First-principles data

Ge3SiO8 in Cmmm, +1.5% biaxial strain in the (001) plane, other dimensions held
functional: DFT (PBE)
calculated band gap: 1.53 eV

ordered In₀.₅Ga₁.₅O₃ in Cm, No. 8, (010) plane strained biaxially by +1.5%
functional: DFT (PBE)
mean atomic volume: 12.2 Å^3/atom

MnFeNi₂ in Pmm2, No. 25, -3.6% uniaxial deformation along [100]
functional: SCAN
remark: doubtful: the result may owe much to the strain of another method's geometry
net magnetic moment μ: 1.70 μB per atom

weberite-type Y₃TaO₇ in C222₁, No. 20
functional: DFT (PBEsol)
distance from Ta to its farthest first-shell neighbor: 2.022 angstrom

Zn3SeTe2 in P3m1
functional: DFT (PBE)
ρ: 5.337 g/cm³
mean NN distance: 2.577 angstrom
unit cell dimension a: 4.272 angstrom
unit-cell edge length c: 10.44 angstrom
⟨d⟩ from the Zn site to its 4 NNs: 2.615 angstrom

Pb₂TiSnO₆ in Pmm2, No. 25, (001) plane strained biaxially by +0.5%
functional: DFT (PBE)
calculated band gap: 1.89 eV

Nb₅N₆ in P6₃/mcm, No. 193, (0001) plane strained biaxially by -1.5%
functional: MACE-MPA-0 (machine-learned potential)
elastic strain energy: 9.214 meV atom⁻¹
mean biaxial stress (tension positive): -8.884 GPa

NbSbI in P3m1, on the lattice of NbAsI
functional: r2SCAN meta-GGA
density of states N(E) averaged over approximately E_F ± 0.2 eV: 0.679 states/eV per atom
average electron speed at the Fermi level: 4.300 10⁵ m/s

Zr2WVO8 in Cmmm
functional: HSE06 hybrid DFT
maximum spin magnetic moment on a single atom: 2.429 Bohr magnetons

TaNb₂N₃ in Cm, No. 8, (001) plane strained biaxially by -1.6%
functional: r2SCAN meta-GGA
distance from Nb to its farthest first-shell neighbor: 2.266 angstrom
ε_⊥ (normal to the (001) plane): 0.970 %

MgSnN₂ in P3m1, No. 156
functional: PET-OMat-S+D3(BJ) (machine-learned potential)
bulk modulus K: 120 GPa

Al₃Si₆N₁₁ in P4bm, No. 100
functional: DFT (PBEsol)
mean atomic volume: 10.9 Å^3/atom

NbN in Fm-3m
functional: MACE-MPA-0 (machine-learned potential)
bulk modulus K: 335 GPa
observed: bulk modulus 319 GPa (on a polycrystal)

Cs₂YAsSe in P6̄m2, No. 187, (0001) plane strained biaxially by +2%, remaining dimensions unchanged
functional: DFT-LDA
elastic strain energy: 7.654 meV atom⁻¹
mean biaxial stress (tension positive): 1.569 GPa

FePtCo₆ in P4/mmm, No. 123
functional: SevenNet-l3i5 (machine-learned potential)
formation energy per atom: -0.05 eV per atom

ordered Cd₀.₂Zn₀.₈O in Imm2, No. 44
functional: DFT (PBE)
mean atomic volume: 13.0 Å^3/atom

AuGaTe2 in P3m1, +2% biaxial strain in the (0001) plane, other dimensions held
functional: DFT-LDA
remark: doubtful
average electron speed at the Fermi level: 3.641 10⁵ m/s

ordered Sn₀.₂Si₀.₈C in P3m1, No. 156
functional: r2SCAN meta-GGA
mean atomic volume: 11.4 Å^3/atom

LiIn in Pm3̄m, No. 221
functional: DFT (PBEsol)
formation energy per atom: -0.31 eV per atom

ordered Hf₀.₂₅Ti₀.₇₅O₂ in Cmmm, No. 65
functional: DFT (PBEsol)
mean atomic volume: 10.8 Å^3/atom

NbRu2Ag in Fm-3m
functional: SevenNet-l3i5 (machine-learned potential)
arithmetic mean of the Voigt and Reuss shear moduli: 36.04 GPa
Young's modulus (Voigt–Reuss–Hill average): 102.4 GPa
C11: 250.6 GPa
C12: 197.9 GPa
C44: 44.49 GPa
Poisson's ratio (Voigt–Reuss–Hill average): 0.421

GaAlO₃ in R3̄, No. 148
functional: DFT (PBE)
mean atomic volume: 9.4 Å^3/atom

RbCr2O6 in Fd-3m
functional: PET-OMat-S (machine-learned potential)
lowest zone-center optical phonon frequency (negative if imaginary): -482.7 cm-1

CdCuCoF₆ in P3̄1c, No. 163
functional: r2SCAN meta-GGA
net magnetic moment μ: 0.45 μB per atom

RuRh in C2, No. 5
functional: DFT-LDA
density of states N(E) averaged over approximately E_F ± 0.2 eV: 0.962 states/eV per atom

WCrSiN in Pmm2, No. 25
functional: DFT (PBE)
mean atomic volume: 11.9 Å^3/atom

Ag₂In in P6₃/mmc, No. 194, at a pressure of 10 GPa
functional: DFT (PBE)
unit cell dimension a: 4.678 angstrom
unit-cell edge length c: 5.647 angstrom
ρ: 10.26 g/cm³
mean NN distance: 2.742 angstrom
shortest center-to-vertex distance in the In coordination polyhedron: 2.701 angstrom
distance from In to its farthest first-shell neighbor: 3.048 angstrom

InVP₂Br₂ in P6̄m2, No. 187
functional: vdW-DF2
remark: doubtful: it includes the strain energy of another functional's geometry
formation energy per atom: -0.55 eV per atom

CoAg₂Cu in Pmm2, No. 25, at a pressure of 9 GPa
functional: DFT (PBEsol)
unit cell dimension a: 2.618 angstrom
b-axis lattice constant: 4.360 angstrom
unit-cell edge length c: 4.630 angstrom
ρ: 10.63 g/cm³
mean NN distance: 2.584 angstrom
shortest center-to-vertex distance in the Co coordination polyhedron: 2.589 angstrom

MgZr₂N₃Cl in P4/mmm, No. 123
functional: r2SCAN meta-GGA
bulk modulus K: 166 GPa

α-NaS in P6̄2m, No. 189, -2% uniaxial deformation along [11̄00]
functional: DFT (PBE)
hole effective mass (harmonic mean over directions): 1.053 mₑ
elastic strain energy: 1.419 meV atom⁻¹
uniaxial tensile stress (negative in compression): -0.855 GPa

ordered Sn₀.₅Ge₀.₂₅Si₀.₂₅O₂ in Cmmm, No. 65, under uniaxial strain of -3% in the [010] direction, other dimensions fixed
functional: MACE-MPA-0+D3(BJ) (machine-learned potential)
elastic strain energy: 14.33 meV atom⁻¹
uniaxial tensile stress (negative in compression): -15.50 GPa